Simulation summary

Compound; Space group; Case; measured; Functional; Remark; Result
fcc nickel; -; -; ordered moment = 0.6 μB (for Ni, reduced to saturation at 0 K); DFT-PBEsol; -; "electronic density of states near the Fermi level (within about 0.2 eV) 1.581 states/eV per atom; Fermi velocity averaged over the Fermi surface 2.976 10⁵ m/s; spin polarization P close to the Fermi level -78.54 %; largest atomic spin magnetic moment 0.616 μB"
In-Bi compound In3Bi; Fm-3m; -; -; DFT-PBE; -; electronic density of states near the Fermi level (within about 0.2 eV) 0.525 states/eV per atom
TaMoS2Se2; P3m1; -; -; SCAN; -; electronic density of states near the Fermi level (within about 0.2 eV) 0.413 states/eV per atom
rubidium copper aluminum oxide RbCuAl2O4; P-6m2; external pressure of 9 GPa; -; optB86b-vdW+U; -; electronic density of states near the Fermi level (within about 0.2 eV) 0.135 states/eV per atom
Ge7C; P3m1; -0.8% biaxial strain in the (0001) plane; -; revTPSS; doubtful: the k-mesh, or the interpolation on it, may be too coarse; electronic density of states near the Fermi level (within about 0.2 eV) 0.097 states/eV per atom
Ru2IrNi; Pmm2; +0.5% uniaxial strain along [100]; -; AM05; -; "electronic density of states near the Fermi level (within about 0.2 eV) 1.190 states/eV per atom; Fermi velocity averaged over the Fermi surface 3.096 10⁵ m/s"
FeCrO4 (iron(II) chromate); -; 2D form, +1.5% in-plane uniaxial strain perpendicular to the shortest lattice vector; -; PBE+U; -; "electronic density of states near the Fermi level (within about 0.2 eV) 0.076 states/eV per atom; spin polarization P close to the Fermi level 100 %; largest atomic spin magnetic moment 3.467 μB"
hafnium titanium vanadium nitride HfTi2V2N5; R3m; +0.8% (0001) biaxial strain; -; DFT-PBE; -; "electronic density of states near the Fermi level (within about 0.2 eV) 0.625 states/eV per atom; strain energy 1.698 meV per atom; mean biaxial stress (tension positive) 3.331 GPa"